Computed values

DFT-PBE gives In₄SbAs₃ (P4̄3m) an average volume per atom of 32 A^3/atom. DFT-r2SCAN gives AgCu (P4/nmm) an average volume per atom of 14 A^3/atom. MACE-MPA-0+D3(BJ) (machine-learned potential) gives monoclinic InSe an average volume per atom of 26 A^3/atom. PET-OMat-S (machine-learned potential) gives TaNbP₂ (Pc) an average volume per atom of 16 A^3/atom. PET-OMat-S (machine-learned potential) gives Zn5S3Se2 (C2) an average volume per atom of 22 A^3/atom. PW91 gives La4HfTi3O14 (R-3m) an average volume per atom of 13 A^3/atom. DFT-r2SCAN gives GaAlAs₂ (P3m1) an average volume per atom of 23 A^3/atom. DFT-PBEsol gives HfO2 (P21212) an average volume per atom of 11 A^3/atom. In experiments on HfO2 (P21/c), the volume is 11.53 Å³/atom (diffraction). MACE-MPA-0 (machine-learned potential) gives Li3Al2GaO6 (P31m) an average volume per atom of 11 A^3/atom. DFT-r2SCAN gives In₂GaBAlSb₅ (C2) an average volume per atom of 29 A^3/atom. rigid-ion Morse (force field) gives BaSr2Ti3O9 (P3m1) (remark: doubtful) an average volume per atom of 12 A^3/atom. DFT-PBE predicts that In₃PAs₂ (P3m1) has an average volume per atom of 28 A^3/atom. PBE+D3(BJ) predicts that WMoS₂Se₂ (Cm) has an average volume per atom of 19 A^3/atom. DFT-PBE gives CrMoCN (P3m1) (remark: doubtful) an average volume per atom of 9 A^3/atom. DFT (LDA) gives Ag2BrCl (P4/mmm) an average volume per atom of 21 A^3/atom. PET-MAD-S 1.6+D3(BJ) (machine-learned potential) gives MgZnGeSiN4 (P1) an average volume per atom of 11 A^3/atom. PET-OMat-S+D3(BJ) (machine-learned potential) predicts that WMoSe₄ (Pmma) has an average volume per atom of 20 A^3/atom. r2SCAN+rVV10 predicts that BaPbCaWO₆ (I4̄) has an average volume per atom of 14 A^3/atom. PET-OMAD-S (machine-learned potential) gives HfPdSi (Pnma) an average volume per atom of 16 A^3/atom. Experiment gives HfPdSi (Pnma) a volume of 16.05 Å³/atom (diffraction). MACE-MPA-0+D3(BJ) (machine-learned potential) gives rutile-type ZrO₂ an average volume per atom of 13 A^3/atom. In the lab, ZrO2 (P21/c) shows a volume of 11.88 Å³/atom (diffraction). SevenNet-0 (machine-learned potential) gives IrNiCu₂Al₄ (Cmmm) an average volume per atom of 13 A^3/atom. optB88-vdW gives SnSi4C5 (Cm) an average volume per atom of 12 A^3/atom. r2SCAN+SOC predicts that VTaC₂ (P4/mmm) has an average volume per atom of 10 A^3/atom. MACE-MPA-0+D3(BJ) (machine-learned potential) predicts that Si3Ge3N8 (Pm) has an average volume per atom of 11 A^3/atom. SevenNet-0 (machine-learned potential) gives InGaN₂ (Pmc2₁) an average volume per atom of 14 A^3/atom. rigid-ion Morse (force field) predicts that orthorhombic SrSnO3 (Pnma) has an average volume per atom of 13 A^3/atom. As measured, SrSnO3 (Pnma) has a volume of 13.07 Å³/atom (diffraction). DFT-PBE gives γ-Ge3N4 (Fd-3m) an average volume per atom of 10 A^3/atom. DFT-PBEsol predicts that Ga₄PAs₂Sb (Pmm2) has an average volume per atom of 23 A^3/atom. MACE-MPA-0 (machine-learned potential) gives YScSi3N4O3 (Cmm2) an average volume per atom of 12 A^3/atom. PET-OMat-S (machine-learned potential) predicts that SrGe₂ (P3̄m1) has an average volume per atom of 26 A^3/atom. When it is measured, the volume is 25.11 Å³/atom (diffraction). DFT-PBEsol gives MgZnHg₆SeSTe₆ (R3m) an average volume per atom of 31 A^3/atom. DFT-PBE gives ScCuS₂ (P3m1) an average volume per atom of 18 A^3/atom. As measured, it has a volume of 18.40 Å³/atom (diffraction).